Calculated properties

When WO3 (P6/mmm) is calculated with r2SCAN (remark: without LO-TO splitting), the ω_max(Γ) is 879 cm⁻¹.

When Mn2 P1 (P6_3/mmc) is calculated with HSE06 (remark: without LO-TO splitting), the ω_max(Γ) is 515 cm⁻¹.

When Cd5 Hg1 Se3 Te3 (Pm) is calculated with SevenNet-0 (machine-learned potential) (remark: without LO-TO splitting), the ω_max(Γ) is 165 cm⁻¹.

We ran PET-OMat-S (machine-learned potential) on Ag5 Ni1 Sn2 (R3m) (remark: without LO-TO splitting) and found that its ω_max(Γ) is 149 cm⁻¹.

We ran PET-OMat-S (machine-learned potential) on Nb5Au2 (I4/mmm) (remark: without LO-TO splitting) and found that its ω_max(Γ) is 209 cm⁻¹.

We ran PBEsol on Hg1 S2 Sn1 (P-3m1) (remark: without LO-TO splitting) and found that its ω_max(Γ) is 340 cm⁻¹.

When Fe1 Ni3 Ti4 (P4/mmm) is calculated with SevenNet-0 (machine-learned potential) (remark: without LO-TO splitting), the ω_max(Γ) is 242 cm⁻¹.

When ordered HfCo2Mg0.5Zn0.5 (Amm2) is calculated with PET-OMat-S (machine-learned potential) (remark: without LO-TO splitting), the ω_max(Γ) is 338 cm⁻¹.

We ran PBEsol on MoAl2 (I4/mmm) (remark: without LO-TO splitting) and found that its ω_max(Γ) is 316 cm⁻¹.

When Hf3Zr2RuN6 (P3m1) is calculated with PET-OMAD-S (machine-learned potential) (remark: without LO-TO splitting), the ω_max(Γ) is 637 cm⁻¹.

We ran PET-OMat-S (machine-learned potential) on Sc4 Te1 Y3 (Cmmm) (remark: without LO-TO splitting) and found that its ω_max(Γ) is 237 cm⁻¹.

We ran PBEsol on C13H11Br2N2Sb (Cm) (at 2 GPa) (remark: without LO-TO splitting) and found that its ω_max(Γ) is 3115 cm⁻¹.

When ferrocene (C10H10Fe) (P2_1/c) (at 3 GPa) is calculated with r2SCAN+D3(BJ) (remark: without LO-TO splitting), the ω_max(Γ) is 3293 cm⁻¹. In experiments on C10H10Fe (P21/c) at ambient pressure, the highest zone-centre phonon is 3101 cm⁻¹ (single crystal, 295 K, ATR-FTIR).

When Cu6 Ni1 Rh1 (P4/mmm) is calculated with PET-OMat-S (machine-learned potential) (remark: without LO-TO splitting), the ω_max(Γ) is 250 cm⁻¹.

We ran PET-MAD-S 1.6 (machine-learned potential) on As2 B7 P3 Sb2 (R3m) (remark: without LO-TO splitting) and found that its ω_max(Γ) is 801 cm⁻¹.

When BaReF6 (R-3m) is calculated with PBEsol (remark: without LO-TO splitting), the ω_max(Γ) is 620 cm⁻¹.

When Ba2AuNiSb2 (P-6m2) is calculated with MACE-MPA-0 (machine-learned potential) (remark: without LO-TO splitting), the ω_max(Γ) is 161 cm⁻¹.

When Al3 La1 O9 Y2 (Cm) is calculated with MACE-MPA-0 (machine-learned potential) (remark: without LO-TO splitting), the ω_max(Γ) is 815 cm⁻¹.

When Al3 Pd2 Sc1 (P6/mmm) is calculated with HSE06 (remark: without LO-TO splitting), the ω_max(Γ) is 491 cm⁻¹.

We ran PBEsol on Sb1 Ta8 (I4/mmm) (remark: without LO-TO splitting) and found that its ω_max(Γ) is 173 cm⁻¹.

We ran r2SCAN+rVV10 on Sc2 Se1 Te2 (R-3m) (remark: without LO-TO splitting) and found that its ω_max(Γ) is 271 cm⁻¹.

When ordered Hf1.5Zr0.5OTe (P3m1) is calculated with PBEsol (remark: without LO-TO splitting), the ω_max(Γ) is 342 cm⁻¹.

We ran PET-OMAD-S (machine-learned potential) on Pb2HgSSe2 (I4mm) (remark: without LO-TO splitting) and found that its ω_max(Γ) is 173 cm⁻¹.

When Cu2 Hg1 S1 Si1 Te3 (Cm) is calculated with PBEsol (remark: without LO-TO splitting), the ω_max(Γ) is 439 cm⁻¹.

We ran MACE-MPA-0 (machine-learned potential) on Au2 Be1 Ge1 Se4 (Ama2) (remark: without LO-TO splitting) and found that its ω_max(Γ) is 473 cm⁻¹.

When Al1 Rh2 W1 (P4/mmm) is calculated with PET-OMat-S (machine-learned potential) (remark: without LO-TO splitting), the ω_max(Γ) is 335 cm⁻¹.

When CH3F2NOS (P-1) (at 1 GPa) is calculated with PET-OMAD-S+D3(BJ) (machine-learned potential) (remark: without LO-TO splitting), the ω_max(Γ) is 3067 cm⁻¹.

We ran MACE-MPA-0 (machine-learned potential) on Al4 Au1 Ga2 La1 (P4/mmm) (remark: without LO-TO splitting) and found that its ω_max(Γ) is 300 cm⁻¹.

We ran PBEsol on Ga1 H1 Si1 Sr1 (P3m1) (-1.2% biaxial strain in the (10-10) plane) (remark: without LO-TO splitting) and found that its ω_max(Γ) is 1115 cm⁻¹.

We ran EAM (force field) on Co3 Pt7 (C2/m) (remark: without LO-TO splitting) and found that its ω_max(Γ) is 220 cm⁻¹.

When Ru2 Sn1 Y3 (P4/mmm) is calculated with HSE06 (remark: without LO-TO splitting), the ω_max(Γ) is 225 cm⁻¹.

When Ba3 S4 Sn1 (Pmm2) is calculated with PBEsol (remark: without LO-TO splitting), the ω_max(Γ) is 247 cm⁻¹.